According to PBEsol, ordered Mg0.25Hg0.75S0.5Te0.5 (space group Pm) has a lowest Γ-point phonon frequency excluding acoustic modes (imaginary reported as negative) of 15.05 cm^-1.
At the r2SCAN+D3(BJ) level, Cu2ZnI4 (space group I-42m) shows a theoretical electronic band gap of 2.18 eV. Experiment gives Cu2ZnI4 (I-42m) a band gap of 3.1 eV (film, optical absorption).
At the HSE06 level, InB2NSb2 (space group Cm) shows an average volume per atom of 18.3 Å³/atom.
According to HSEsol, TaNi5Al4 (space group P4/mmm) has an average volume per atom of 11.9 Å³/atom.
At the HSE06 level, TaWV2C4 (space group P2/m) shows an average DOS within approximately ±0.2 eV of the Fermi level of 0.337 states/eV per atom.
At the r2SCAN+D3(BJ) level, InTe (space group R-3m) (-0.8% biaxial strain in the (0001) plane) shows an energy relative to the unstrained structure of 0.991 meV/atom and a half-trace of the in-plane stress tensor (compression negative) of -0.540 GPa.
At the MACE-MPA-0 (machine-learned potential) level, NaBaLaWO6 (space group F-43m) shows an average volume per atom of 16.1 Å³/atom.
At the MS0 level, Mg3BN3 (space group P4/mmm) (-1.2% uniaxial deformation along [001]) shows an average volume per atom of 10.5 Å³/atom. Measurements on unstrained Mg3BN3 (P63/mmc) find a volume of 12.46 Å³/atom (diffraction).
At the GAM level, Ga5P2As2Sb (space group R3m) shows a lowest Γ-point phonon frequency excluding acoustic modes (imaginary reported as negative) of 42.07 cm^-1.
At the vdW-DF2 level, CdZn5S6 (space group R3m) shows a ΔH_f of -0.92 eV/atom.
At the vdW-DF2 level, AlBN2 (space group Pmn2_1) shows an average volume per atom of 8.6 Å³/atom.
According to PBEsol, TaCu2Al (space group P4/mmm) (remark: without LO-TO splitting) has a highest optical phonon frequency at Γ of 351 cm^-1.
According to HISS, TiPd3 (space group I4/mmm) has an average DOS within approximately ±0.4 eV of the Fermi level of 0.307 states/eV per atom.
At the HSE06 level, CaBi2HfO6 (space group R3) ((0001) biaxial strain, ε = -3.6%) (remark: doubtful: two programs disagree under PBEsol) shows an energy relative to the unstrained structure of 25.82 meV/atom.
At the PET-OMAD-S (machine-learned potential) level, Cd6SSe2Te3 (space group P3m1) shows a bulk modulus B_0 of 45 GPa.
At the rVV10 level, Nb2Ni (space group I4/mcm) shows a ΔH_f of -0.17 eV/atom.
According to PBEsol, B3 BeSe (at 10 GPa) has an ε_s of 7.4.
According to HSE06, HgZn4Te5 (space group I-4m2) (+1.2% shear strain between [100] and [001]) (remark: without LO-TO splitting) has a highest optical phonon frequency at Γ of 195 cm^-1.
At the r2SCAN+D3(BJ) level, Na2LiBrI2 (space group Cmcm) (remark: doubtful: it includes the strain energy of another functional's geometry) shows a ΔH_f of -1.72 eV/atom.
According to HSE06, CuGaW2O6 (space group R3) (+1.6% (0001) biaxial strain, out-of-plane dimension fixed) has a theoretical electronic band gap of 0.00 eV.
According to HSE06, ordered Ba0.2Sr0.4Ca0.4Te (space group C2/m) has a theoretical electronic band gap of 2.19 eV.
According to r²SCAN, NaNO2 (space group Amm2) has an average volume per atom of 12.8 Å³/atom. Measurements on NaNO2 (Imm2) find a volume of 13.83 Å³/atom (diffraction).
According to LDA, NaK2I3 (space group I4/mmm) has a ΔH_f of -1.90 eV/atom.
At the r2SCAN+D3(BJ) level, HfZrTi2S8 (space group P3m1) (-3% uniaxial strain along [11-20]) shows a theoretical electronic band gap of 0.34 eV.
According to HSE06, LaRhH6 (space group R-3m) (remark: without LO-TO splitting) has a highest optical phonon frequency at Γ of 2024 cm^-1.
According to LDA, Y2SSe2 (space group C2/m) (fixed Sc2SSe2 cell) (remark: doubtful: the gap is so narrow that the bands may be crossed or inverted) has a theoretical minimum direct band gap of 0.712 eV.
According to PBEsol, SrMg2Sn2 (space group I4/mmm) has an average DOS within approximately ±0.2 eV of the Fermi level of 0.390 states/eV per atom, a G_Hill of 15.67 GPa, a Young's modulus E in the Hill approximation of 41.75 GPa, an elastic stiffness coefficient c11 of 69.94 GPa, an elastic stiffness coefficient c12 of 20.38 GPa and an elastic stiffness coefficient c13 of 30.03 GPa.
At the r2SCAN+rVV10 level, Sc3Ga2N5 (space group R-3m) shows a theoretical electronic band gap of 1.31 eV.
According to r²SCAN, NaAgGa2S4 (space group I-42m) has an ε_s of 7.9.
According to r²SCAN, LuMoO4Br (space group P-1) (-0.8% uniaxial deformation along [001]) has an energy relative to the unstrained structure of 0.365 meV/atom and a uniaxial stress σ (positive in tension) of -0.839 GPa.
According to HSE06, anatase-type TaNO has a theoretical minimum direct band gap of 3.027 eV. Experimentally, TaNO (C2/m) has a smallest direct gap of 2.59 eV (powder, optical).
At the LDA (VWN) level, SnTe (space group Pnma) ((100) biaxial strain, ε = -3%) shows an average DOS within approximately ±0.2 eV of the Fermi level of 0.088 states/eV per atom.